Calculated properties

Calculations on Cr1 H5 K2 (P4/mmm) with PBEsol yield a magnetic moment of 0.0 Bohr magnetons per atom.

With mBEEF, we obtain for Nb2Mn3Si (R-3m) a magnetic moment of 0.7 Bohr magnetons per atom.

With r2SCAN, we obtain for Sr3MgCo2O6 (C2) (remark: not the ground state) a magnetic moment of 0.5 Bohr magnetons per atom.

With LDA, we obtain for S8 Ti1 V2 Zr1 (C2/m) a magnetic moment of 0.1 Bohr magnetons per atom.

Calculations on C5 Cr1 Si3 Ti1 (P3m1) with r²SCAN+rVV10 yield a magnetic moment of 0.2 Bohr magnetons per atom.

As measured, CeCuGe (P63/mmc) has a saturation moment per atom of 0.4 μB (powder, 4.2 K, magnetization to 35 T extrapolated to zero field). With HSE06, we obtain for CeCuGe (P63/mmc) a magnetic moment of 0.3 Bohr magnetons per atom.

With LDA, we obtain for Ag1 Br4 Fe1 Na1 (P2/m) a magnetic moment of 0.6 Bohr magnetons per atom.

With BEEF-vdW, we obtain for Co1 Fe1 Nb1 Si1 (F-43m) a magnetic moment of 0.5 Bohr magnetons per atom.

With HSE06, we obtain for Mg1 Pt2 Ti1 (P4/mmm) a magnetic moment of 0.2 Bohr magnetons per atom.

Calculations on Gd1 Mg1 Pt2 Sc2 (C2/m) with HSE12s yield a magnetic moment of 1.3 Bohr magnetons per atom.

With SCAN, we obtain for Fe3 V1 (Pm-3m) (uniaxially strained by +1% along [111]) (remark: doubtful) a magnetic moment of 1.2 Bohr magnetons per atom.

Calculations on CoFCl (P21/m) with BEEF-vdW yield a magnetic moment of 1.0 Bohr magnetons per atom.

Calculations on L10 MnPt with MS-PBEl yield a magnetic moment of 0.0 Bohr magnetons per atom.

Calculations on Hg5 Mn1 Se2 Te4 (P3m1) with vdW-DF-cx (remark: not the ground state) yield a magnetic moment of 0.4 Bohr magnetons per atom.

Calculations on Nb1 Si4 V3 Y4 (I-42m) (fixed Sc4NbV3Si4 cell) with BEEF-vdW yield a magnetic moment of 0.0 Bohr magnetons per atom.

With r2SCAN, we obtain for TiCo5 (Cmmm) (on the lattice of TiIr5) (remark: doubtful) a magnetic moment of 1.3 Bohr magnetons per atom.

Calculations on Ca1 La2 O6 V1 (R-3) with HSE06 yield a magnetic moment of 0.1 Bohr magnetons per atom.

Calculations on Y2ScRh3Ni6 (C2/m) with optB86b-vdW yield a magnetic moment of 0.2 Bohr magnetons per atom.

Calculations on MnCo7 (Fm-3m) with vdW-DF-cx+SOC yield a magnetic moment of 1.7 Bohr magnetons per atom.

With MS-B86bl, we obtain for FeMn4 (I4/m) (at 12 GPa) a magnetic moment of 0.0 Bohr magnetons per atom.

With PBEsol, we obtain for Cu1 Ni1 O2 (C2/m) ((001) plane strained biaxially by +1%) a magnetic moment of 0.2 Bohr magnetons per atom.

Calculations on LaTi2Ga2 (I4/mmm) with PBEsol yield a magnetic moment of 0.3 Bohr magnetons per atom.

Calculations on Cu1 In1 Ni1 (F-43m) (fixed NiAuIn cell) with r2SCAN yield a magnetic moment of 0.0 Bohr magnetons per atom.

In experiments on unstrained Mn2CoGe (F-43m), the saturation moment per atom is 0.7475 μB (polycrystal, 5 K, SQUID). Calculations on Mn2CoGe (F-43m) (-1% biaxial strain in the (001) plane) with HSE06 (remark: doubtful: the run may have ended in a false, metastable or unconverged electronic or spin state) yield a magnetic moment of 2.3 Bohr magnetons per atom.

Calculations on Cl6 In1 Na2 Rh1 (R3) with PBEsol+SOC yield a magnetic moment of 0.2 Bohr magnetons per atom.

Calculations on C1 N2 Ni1 (Cmcm) with PBEsol+SOC yield a magnetic moment of 0.0 Bohr magnetons per atom.

Calculations on rutile VO2 (P42/mnm) with LDA yield a magnetic moment of 0.3 Bohr magnetons per atom.

Calculations on Mn1 Pt1 Rh1 Sc1 (F-43m) with HISS yield a magnetic moment of 1.3 Bohr magnetons per atom.

With HSE06, we obtain for Al1 Ni2 Rh1 (P4/mmm) (fixed Pt2RhAl cell) a magnetic moment of 0.5 Bohr magnetons per atom.

Calculations on θ-MnN (I4/mmm) with AM05 yield a magnetic moment of 0.0 Bohr magnetons per atom.

With HSE06, we obtain for Co1 Pt5 (P4/mmm) a magnetic moment of 0.7 Bohr magnetons per atom.

With r2SCAN, we obtain for Cd1 Cr1 F6 In1 (P312) (fixed MoCdInF6 cell) a magnetic moment of 0.3 Bohr magnetons per atom.